Calculated properties

## tetragonal TaLi7O4F4 (I4/mmm)
at 0 K, the Pockels tensor results
largest component of the clamped Pockels tensor: 0.00 pm/V
maximum clamped EO figure of merit n³r/εr (εr in the field direction): 0.00 pm/V
constant-strain EO figure of merit n³r in the most favorable direction: 0.0 pm/V

## cubic ZrRe2 intermetallic (Fd-3m)
r²SCAN results
formation energy: -0.4 eV atom⁻¹

## ScRh4Ir (C2/m)
r²SCAN results
D_calc: 12.41 g/cm3
ΔE vs. competing phases: 15 meV per atom
cohesive energy: 5.95 eV atom⁻¹
total DOS at the Fermi energy: 0.77 per eV per atom

## Li2PtH6 (Fm-3m)
r²SCAN results
D_calc: 4.76 g/cm3
ΔE vs. competing phases: -52 meV per atom
cohesive energy: 2.96 eV atom⁻¹

## monoclinic SnSr3Se2S2 (Cm)
r²SCAN results
computed Eg^dir: 1.21 eV
computed E_gap with SO coupling: 1.13 eV

## tetragonal strontium platinum antimonide SrPt2Sb2 (P4/nmm)
r²SCAN results
bandwidth of hyperbolic dispersion: 0.00 eV
CIELAB chroma: 14
color coordinate L*: 76
colour coordinate a*: -3
CIE 1976 colour parameter b*: 13
minimum plasma energy over polarizations: 2.82 eV

## orthorhombic copper fluoride CuF2 (Pbca)
harmonic phonons (r2SCAN, with PBEsol's Born charges) results
minimum optical phonon frequency at q = 0 (r2SCAN, imaginary given as negative): 36 cm-1
highest optical phonon frequency at the Gamma point calculated with r2SCAN without LO/TO splitting: 529 cm-1
r2SCAN minimum phonon frequency ω_min over cell-doubling modes (< 0 if imaginary): 30 cm-1
wavenumber of the largest imaginary mode at the r²SCAN level (written as negative, 0 if absent): 0 cm-1
maximum phonon energy ħω_max (r²SCAN): 562 cm-1
average phonon frequency (r2SCAN): 276 cm-1

## orthorhombic rubidium sodium niobium oxide RbNaNb2O6 (Amm2)
r²SCAN results
mean atomic volume: 13 Å³ per atom

## rhombohedral K4Pt3 intermetallic (R-3m)
r2SCAN+rVV10 results
static dielectric constant ε0: 12

## tetragonal PbTlSeBr (P4/mmm)
optB86b-vdW results
formation energy: -0.6 eV atom⁻¹

## rhombohedral AgCN (R3m)
r²SCAN results
static dielectric constant ε0: 5
expt.: static permittivity 5.6 (293 K, at 10 kHz)

## orthorhombic NaSbBr2F2 (Cmm2)
r²SCAN results
D_calc: 3.72 g/cm3
ΔE vs. competing phases: 86 meV per atom
cohesive energy: 3.13 eV atom⁻¹

## rhombohedral W2MgLa2Ba2O12 (R-3)
r²SCAN results
D_calc: 7.37 g/cm3
ΔE vs. competing phases: 1 meV per atom
cohesive energy: 6.49 eV atom⁻¹

## SrCO3 (R3m)
r²SCAN results
remark: without LO-TO splitting
highest Γ-point phonon frequency: 1437 cm-1
expt.: SrCO3 (Pnma): highest zone-centre phonon 1546 cm⁻¹ (298 K, Raman spectroscopy)

## hexagonal Lu3Mg3RhPd2 intermetallic (P-62m), wavelength: 633, thickness: 10
PBE, from the optical spectrum results
plasma frequency of the conduction electrons: 3.33 eV

## Hg3ZrTe2Br6 (P-3m1)
r2SCAN+rVV10 results
formation energy: -0.9 eV atom⁻¹

## hexagonal BePo (P6_3mc)
HSE results
mean atomic volume: 25 Å³ per atom

## monoclinic lithium calcium palladium oxide Li2CaPd2O4 (C2/m), temperature: 300
Boltzmann equation in PET-MAD, on a structure that the potential relaxed and DFT didn't results
off-diagonal share of the lattice thermal conductivity at 300 K in an MLIP-based BTE calculation: 2 %
4-phonon scattering normalised by total scattering for heat-transporting modes at 300 K (phonon Boltzmann equation, MLFF): 6 %
phonon mean free path at 50% cumulative lattice thermal conductivity at 300 K (BTE, machine-learning potential): 25.2 nm

## Li3Sb (Fm-3m)
r²SCAN results
D_calc: 3.38 g/cm3
ΔE vs. competing phases: 10 meV per atom
cohesive energy: 2.55 eV atom⁻¹
expt.: density 3.29 g/cm³ (β)

## Hf3InC (Pm-3m), wavelength: 633, thickness: 10
PBEsol, from the optical spectrum results
plasma frequency of the conduction electrons: 3.43 eV

## KGe2N3 (Cmc21)
HSE results
formation energy: -0.2 eV atom⁻¹

## 3R-InCuO2
optB86b-vdW results
formation energy: -1.2 eV atom⁻¹

## rhombohedral thulium copper nickel oxide Tm2CuNiO6 (R3)
r²SCAN results
mean atomic volume: 10 Å³ per atom

## BN (Immm)
r2SCAN+D4 results
D_calc: 2.98 g/cm3
ΔE vs. competing phases: 183 meV per atom
expt.: BN (cubic, zincblende, F-43m): density 3.48 g/cm³ (theoretical density)